Task: estimate the LDA result for MoWFe₂S₈ (space group Imm2, #44).
Answer: average DOS within approximately ±0.4 eV of the Fermi level 0.366 states/eV per atom, spin polarization near the Fermi level -11.45 % and largest atomic spin magnetic moment 1.200 μB

Task: estimate the GGA-PBEsol result for PdFe₂ (space group P3̄m1, #164).
Answer: density ρ 9.479 g/cm³, ⟨dNN⟩ 2.511 angstrom, lattice constant a 4.150 angstrom, c 5.122 angstrom and average nearest-neighbor distance at the 14-coordinate Pd site 2.719 angstrom

Q: What does PET-OMat-S (machine-learned potential) give for WHfO₄ (space group P4/nmm, #129) ((001) plane strained biaxially by +2%, remaining dimensions unchanged)?
A: The ΔE vs. the undeformed cell is 15.89 meV atom⁻¹ and the ⟨σ∥⟩ (tension positive) is 11.30 GPa.

Task: estimate the LAK result for PtIrRh₆ (space group P4/mmm, #123).
Answer: average DOS within approximately ±0.2 eV of the Fermi level 1.220 states/eV per atom

Q: What does OFR2 give for delta1-MoN?
A: The mean atomic volume is 10.0 Å^3/atom.
As measured, MoN (P63mc) has a volume of 10.01 Å³/atom (diffraction).

Task: estimate the r²SCAN result for Mo₄Cr₂Ta₃ (space group P3̄m1, #164) (+2.25% [11̄00] uniaxial strain).
Answer: avg. transverse strain εT -0.778 %

Task: estimate the r²SCAN result for Hg₄Mg₂Se₅S (space group P1, #1).
Answer: mean atomic volume 27.8 Å^3/atom

Task: estimate the r²SCAN result for Ta₆O (space group C2/m, #12).
Answer: ΔEf -0.60 eV per atom